{"formula": "rhombohedral tungsten(IV) sulfide", "xc": "PBE0@PBE", "calculated lowest direct bandgap [eV]": 3.039, "lab value": "smallest direct gap 2.06 eV (3R, 77 K, A exciton transition energy, exciton binding not added)"}
{"formula": "Li₈SiGeO₈", "sg": "Amm2", "case": "+1% uniaxial strain along [010]", "xc": "DFT-r2SCAN", "calculated lowest direct bandgap [eV]": 5.058}
{"formula": "matlockite (PbFCl)", "sg": "P4/nmm", "xc": "DFT (LDA)", "calculated lowest direct bandgap [eV]": 3.232, "lab value": "band gap 5.2 eV (single crystal, reflection spectroscopy)"}
{"formula": "α-anhydrous magnesium chloride", "sg": "R3̄m", "case": "at 4 GPa", "xc": "PBE+D3(BJ)", "calculated lowest direct bandgap [eV]": 5.768, "lab value": "MgCl2 (R-3m) at ambient pressure: band gap 9.2 eV"}
{"formula": "FeB₂ (iron diboride)", "sg": "Pnma", "case": "+2% biaxial strain in the (010) plane, other dimensions held", "xc": "DFT-HSE06", "calculated lowest direct bandgap [eV]": 1.410}
{"formula": "Cs₂TaNbO₆", "sg": "Pmm2", "xc": "HSE06@PBE", "calculated lowest direct bandgap [eV]": 4.219}
{"formula": "CdPTe₃", "sg": "C2/m", "case": "+3.6% biaxial strain in the (001) plane", "xc": "DFT-HSE06", "calculated lowest direct bandgap [eV]": 1.395}
{"formula": "willemite-II trisilicon tetranitride", "case": "+2.4% biaxial strain in the (111) plane", "xc": "DFT-PBE", "calculated lowest direct bandgap [eV]": 3.725, "lab value": "unstrained Si3N4 (cubic spinel, Fd-3m): band gap 4.8 eV (powder, soft X-ray absorption and emission spectroscopy)"}
{"formula": "Bi₂O₂Te (bismuth oxytelluride)", "sg": "R3m", "case": "at 2 GPa", "xc": "HSE06@PBE", "calculated lowest direct bandgap [eV]": 0.712}
{"formula": "rutile titanium(IV) oxide", "sg": "P4₂/mnm", "case": "+0.75% biaxial strain in the (001) plane", "xc": "GW (G₀W₀@PBE)", "calculated lowest direct bandgap [eV]": 3.239, "lab value": "unstrained TiO2 (rutile, P42/mnm): smallest direct gap 3.2 eV"}
{"formula": "Cs₂S₃ (dicesium trisulfide)", "sg": "Cmc2₁", "case": "+3.6% shear strain between [010] and [001]", "xc": "DFT-r2SCAN", "calculated lowest direct bandgap [eV]": 1.736}
{"formula": "YAP (yttrium monoaluminate)", "xc": "PBE0@PBE", "calculated lowest direct bandgap [eV]": 8.440}
{"formula": "berndtite (stannic sulfide)", "sg": "P3̄m1", "case": "-2.4% biaxial strain in the (0001) plane", "xc": "HSE06@PBE", "calculated lowest direct bandgap [eV]": 2.705, "lab value": "unstrained SnS2 (CdI2 type, P-3m1): smallest direct gap 2.88 eV (single crystal, forbidden direct transitions, optical absorption)"}
{"formula": "Ag2InScO4", "sg": "P-3m1", "xc": "DFT-HSE06", "calculated lowest direct bandgap [eV]": 2.940}
{"formula": "CdSn₃O₄", "case": "freestanding sheet, -1% uniaxial strain in its plane, at right angles to a shortest lattice vector", "xc": "GLLB-SC", "calculated lowest direct bandgap [eV]": 3.450}
{"formula": "YIn5N6", "sg": "P-3m1", "xc": "GW (G₀W₀@PBE)", "calculated lowest direct bandgap [eV]": 0.852}
{"formula": "ordered Mg₀.₈₇₅Zn₀.₁₂₅O", "sg": "Cmmm", "case": "-2.25% uniaxial strain along [100], other dimensions held", "xc": "DFT-PBE", "calculated lowest direct bandgap [eV]": 4.520}
{"formula": "TiSiC₂", "sg": "R3m", "xc": "PBE0", "calculated lowest direct bandgap [eV]": 2.906}
{"formula": "ordered AlSe₀.₅S₀.₅", "sg": "P3m1", "case": "-0.8% biaxial strain in the (0001) plane", "xc": "PBE+D3(BJ)", "calculated lowest direct bandgap [eV]": 2.416}
{"formula": "SiO₂ (silicon(IV) oxide)", "sg": "I4₁/amd", "case": "-0.8% uniaxial strain along [100]", "xc": "LDA (VWN)", "calculated lowest direct bandgap [eV]": 6.445, "lab value": "unstrained SiO2 (P42/mnm): optical gap 8.75 eV (single crystal, 290 K, optical absorption threshold)"}
{"formula": "NaLaZr₂O₆", "sg": "Fm3̄m", "xc": "DFT-PBEsol", "calculated lowest direct bandgap [eV]": 2.744}
{"formula": "PbHfO₃ (lead hafnium oxide)", "sg": "P4mm", "xc": "DFT-PBE", "calculated lowest direct bandgap [eV]": 2.642, "lab value": "PbHfO3 (perovskite, Pbam): band gap 3.4 eV (optical measurement)"}
{"formula": "Bi₄O₃S₃", "sg": "C2", "xc": "HSE03", "calculated lowest direct bandgap [eV]": 1.760}
{"formula": "YScBN₃", "sg": "Imm2", "xc": "DFT-PBEsol", "calculated lowest direct bandgap [eV]": 0.772}
{"formula": "W₃MoS₄Se₄", "sg": "Pmm2", "case": "at 1 GPa", "xc": "HSE06@PBE", "calculated lowest direct bandgap [eV]": 1.344}
{"formula": "galena (lead monosulfide)", "sg": "Fm3̄m", "case": "+3% uniaxial strain along [110]", "xc": "GW (G₀W₀@LDA)", "calculated lowest direct bandgap [eV]": 0.855, "lab value": "unstrained PbS (rocksalt, Fm-3m): smallest direct gap 0.41 eV (300 K)"}
{"formula": "W₂MoS₃Se₃", "case": "freestanding sheet, +2% biaxial strain in its plane", "xc": "PBE0@PBE", "calculated lowest direct bandgap [eV]": 2.612}
{"formula": "Ca₂MgH₄Sb₂O₁₀", "sg": "P1̄", "case": "on the lattice of Ca2MgH4P2O10", "xc": "DFT-PBE", "calculated lowest direct bandgap [eV]": 2.784}
{"formula": "cubic AlLaO₃", "case": "+2% uniaxial strain along [110]", "xc": "PBE0@PBE", "calculated lowest direct bandgap [eV]": 5.795, "lab value": "unstrained AlLaO3 (perovskite, R-3c): band gap 5.6 eV"}
{"formula": "ordered Mg₀.₅Zn₀.₅O", "sg": "P3m1", "case": "+3% uniaxial strain along [11-20]", "xc": "PBE0", "calculated lowest direct bandgap [eV]": 4.146, "lab value": "Mg0.5Zn0.5O (alloy, P63mc): band gap 4.5 eV (film)"}
{"formula": "Ga₂AlN₃", "sg": "Cm", "case": "+3% uniaxial strain along [100], other dimensions held", "xc": "DFT-PBEsol", "calculated lowest direct bandgap [eV]": 2.218, "lab value": "Ga2AlN3 (alloy, P63mc): band gap 4.09 eV (film, photoluminescence peak)"}
{"formula": "Li₂TaNbO₆", "sg": "R3̄", "case": "at 2 GPa", "xc": "HSE06@PBE", "calculated lowest direct bandgap [eV]": 4.875}